Calculated properties

AgPd2W in P4/mmm, -0.75% (001) biaxial strain / rMS-RPBEl / N(E) within ~0.2 eV of E_F 0.456 states/eV per atom / mean Fermi speed 5.725 10⁵ m/s / ΔE vs. the undeformed cell 1.836 meV per atom / mean in-plane normal stress in the tension-positive convention -2.267 GPa
Ni4MnSc in F-43m / RPA@PBEsol (remark: doubtful: it includes the strain energy of another functional's geometry) / formation enthalpy -0.34 eV atom⁻¹
FeSrN in P4/nmm / PBEsol / formation enthalpy -0.21 eV atom⁻¹
Al7P2As3Sb2 in R3m / HSE06 / computed E_g 1.03 eV
ZrAg2KCsS4 in P2 / r2SCAN+D3(BJ)-ATM / V/N 27.7 Å³/atom
AlGaAg2S4 in I-4 / r2SCAN / m_e* 0.22 m_e
rhombohedral Al4C3 in R-3m, -2% (10-10) biaxial strain / r2SCAN / out-of-plane strain ε_⊥ for the (10-10) orientation 1.058 %
ZnKAs in P-6m2 / vdW-DF3-opt2 / V/N 25.9 Å³/atom; vs experimental value: ZnKAs (P63/mmc): volume = 26.43 Å³/atom (diffraction)
TaV3 in Fm-3m / r2SCAN (remark: without LO-TO splitting) / top zone-centre optical mode 248 cm-1
CdKSb in P6_3/mmc / PET-OMAD-S+D3(BJ) (machine-learned potential) / elastic stiffness coefficient c44 13.51 GPa / Poisson's ratio (Voigt–Reuss–Hill average) 0.225 / polycrystalline longitudinal elastic wave velocity v_l 3.045 km/s / polycrystalline shear wave velocity 1.815 km/s / θ_D from elastic constants 189.8 K; vs experimental value: CdKSb (tetragonal, P4/nmm): longitudinal speed of sound = 2.688 km/s (ceramic, 300 K, ultrasonic echometer), transverse speed of sound = 1.565 km/s (ceramic, 300 K, ultrasonic echometer)
GaCuPd2 in P4/mmm / PBEsol / V/N 13.5 Å³/atom
wurtzite GaAs in P63mc / r2SCAN / θ_D from elastic constants 346.7 K; vs experimental value: GaAs (F-43m): Debye temperature = 358 K (single crystal, 200 K, calorimetric)
ScVB4 in Immm / SevenNet-l3i5 (machine-learned potential) / formation enthalpy -0.77 eV atom⁻¹
Mo3S5Se in Cm / r2SCAN / N(E) within ~0.2 eV of E_F 0.411 states/eV per atom
AgTl4Br3I2 in C2/m / r2SCAN / formation enthalpy -0.86 eV atom⁻¹
GaAgSe2 in P3m1 / PBEsol / N(E) within ~0.2 eV of E_F 0.229 states/eV per atom / mean Fermi speed 2.224 10⁵ m/s